Calculated properties

* monoclinic ScAl3O6 (space group Cm): MACE-MPA-0 (machine-learned potential) lowest optical phonon at the zone centre (negative if imaginary) 122.9 cm⁻¹
* monoclinic SnSiO4 (space group P2_1), uniaxial strain ∥ [010]: +4.5%: DFT-PBE theoretical smallest direct gap 2.577 eV
* cubic KLaHf2O6 (space group Fm-3m): DFT-PBEsol theoretical smallest direct gap 2.852 eV
* Pt2VSi (space group P21/m): r2SCAN+rVV10 (remark: doubtful: it includes the strain energy of another functional's geometry) formation energy -0.5 eV/atom
* monoclinic WMoSi4 (space group P2): PET-OMat-S (machine-learned potential) (remark: without LO-TO splitting) highest zone-center phonon frequency 429 cm-1
* trigonal MgZn2O3 (space group P3m1), (10-10) biaxial strain, ε = -0.75%: DFT-PBEsol mean electron effective mass 0.22 m_e
* rhombohedral Ge3Si (space group R-3m), (0001) biaxial strain, ε = +1.5%: DFT-r2SCAN volume 23 Å³/atom
* tetragonal K4PtNiH4 (space group P4/mmm): DFT-PBEsol shear modulus (Hill average) 10.77 GPa, Young's modulus (Hill average) 27.25 GPa, elastic constant C11 34.45 GPa, elastic constant C12 17.12 GPa, elastic constant C13 7.91 GPa, elastic constant C33 39.35 GPa
* LaHg2 (space group P6/mmm), -2% biaxial strain in the (0001) plane: DFT-r2SCAN volume 26 Å³/atom; vs lab value: unstrained LaHg2 (P6/mmm): volume 25.83 Å³/atom (diffraction)
* tiemannite (mercury(II) selenide), under 2 GPa pressure: DFT-r2SCAN (remark: without LO-TO splitting) highest zone-center phonon frequency 127 cm-1; vs lab value: HgSe (F-43m) at ambient pressure: highest zone-centre phonon 133 cm⁻¹ (90 K, Raman scattering)
* orthorhombic K2PtSeS (space group Pmmm): DFT (LDA) longest distance from Pt to its first shell of neighbours 2.443 Å
* rhombohedral Ru4GeSi3 (space group R3): DFT-PBEsol theoretical band gap 0.2 eV
* monoclinic CoAg2Cu (space group P2/m), (010) biaxial strain, ε = -1.6%: DFT-PBEsol longest distance from Co to its first shell of neighbours 2.707 Å
* tetragonal Pb2AlNbO6 (space group P4/mmm), (001) biaxial strain, ε = +1%: MACE-MPA-0 (machine-learned potential) volume 13 Å³/atom
* cubic caesium iodide (CsI) (space group Pm-3m), same cell size and shape as TlI: DFT-r2SCAN theoretical smallest direct gap 4.171 eV; vs lab value: unstrained CsI (CsCl type, Pm-3m): band gap 6.1 eV (mostly low-temperature values)
* alpha-MoSi2 (space group I4/mmm), +2% biaxial strain in the (110) plane: DFT-PBE volume 14 Å³/atom; vs lab value: unstrained MoSi2 (I4/mmm): volume 13.42 Å³/atom (diffraction)